Computed values

| Formula | Symmetry | Case | measured | Functional | Result |
|---|---|---|---|---|---|
| Sc2O3 | C2/m | on the lattice of Ga2O3 | - | DFT (PBE) | average nearest-neighbor distance ⟨dNN⟩ 2.014 angstrom; average first-shell bond length around the Sc site 2.081 angstrom |
| FeNi | R-3m | on the lattice of FePd | unstrained FeNi (alloy, Fm-3m): ordered moment 2.6 μB (for Fe, neutron diffuse scattering) | DFT (PBE) | DOS within ~0.2 eV of EF 1.350 states/eV per atom; average electron speed at the Fermi level 2.703 10⁵ m/s; electron spin polarization in an energy window around EF -74.22 %; highest spin magnetic moment among all atomic sites 2.870 μ_B |
| HgAlO2 | R-3m | at 4 GPa | - | rVV10 | DOS within ~0.2 eV of EF 0.347 states/eV per atom; average electron speed at the Fermi level 3.766 10⁵ m/s |
| BaTaS₃ | P6₃/mmc | - | volume 23.31 Å³/atom (diffraction) | DFT (PBEsol) | atomic volume 22.4 Å3/atom |